PBEsol predicts that InAlB2PAs3 [Cm, No. 8] has a V/N of 18.3 Å^3/atom.
OFR2 predicts that NbTi4C4 [I4/m, No. 87] has a V/N of 11.4 Å^3/atom.
PET-OMat-S (machine-learned potential) predicts that Zn6S5Te [Cm, No. 8] ([010] axis strained uniaxially by +2%) has a V/N of 21.8 Å^3/atom.
r2SCAN predicts that ZnAgCu2 [Pm, No. 6] has a V/N of 13.5 Å^3/atom.
optB88-vdW predicts that NiAs-type titanium arsenide [P6_3/mmc, No. 194] (at a pressure of 2 GPa) has a V/N of 17.5 Å^3/atom.
PBEsol gives yttrium hafnate pyrochlore a V/N of 12.8 Å^3/atom.
As measured, Nb3Au (Pm-3n) has a volume of 17.73 Å³/atom (diffraction). r2SCAN gives Nb3Au [Cmmm] a V/N of 17.7 Å^3/atom.
LDA predicts that BaMgBO3F [P-6] has a V/N of 12.9 Å^3/atom.
When NbO (Pm-3m) is measured, the volume is 12.44 Å³/atom (diffraction). HSE06 gives NbO [R-3m] a V/N of 10.6 Å^3/atom.
PET-OMat-S (machine-learned potential) predicts that ZnSr2Ba [I4/mmm, No. 139] has a V/N of 44.4 Å^3/atom.
TM gives PtPdH6 [R-3, No. 148] a V/N of 7.8 Å^3/atom.
MACE-MPA-0 (machine-learned potential) predicts that BaMn2Bi2 [I4/mmm] has a V/N of 28.0 Å^3/atom.
r2SCAN+D4 predicts that Ga2TeSe [P-6m2] has a V/N of 27.5 Å^3/atom.
PBEsol gives VTa2Si2C5 [P3m1, No. 156] a V/N of 11.8 Å^3/atom.
r2SCAN+D3(BJ) predicts that cadmium metatantalate [C2/m, No. 12] has a V/N of 13.2 Å^3/atom.
MACE-MPA-0 (machine-learned potential) gives NiMnFe [I4mm, No. 107] a V/N of 11.4 Å^3/atom.
BLYP gives ZnAuNiSr [R3m, No. 160] a V/N of 22.8 Å^3/atom.
r2SCAN predicts that Pt3Se6S2 [P1, No. 1] has a V/N of 20.2 Å^3/atom.
HSE06 predicts that Al4GaN2P3 [I-4m2, No. 119] has a V/N of 15.7 Å^3/atom.
MACE-MPA-0 (machine-learned potential) gives Ga2AlCuLa [Fmm2, No. 42] a V/N of 19.7 Å^3/atom.
MACE-MPA-0 (machine-learned potential) gives AlRh3 [Pm-3m, No. 221] a V/N of 14.1 Å^3/atom.
GFN1-xTB (tight binding) predicts that V6C3N2 [C2/m, No. 12] has a V/N of 9.1 Å^3/atom.
PBEsol predicts that SnGe5S2Te4 [Cm, No. 8] ([100] axis strained uniaxially by +1%) has a V/N of 25.0 Å^3/atom.
PBEsol predicts that TiMoCu [P4/nmm] (+0.75% biaxial strain in the (100) plane) has a V/N of 14.3 Å^3/atom.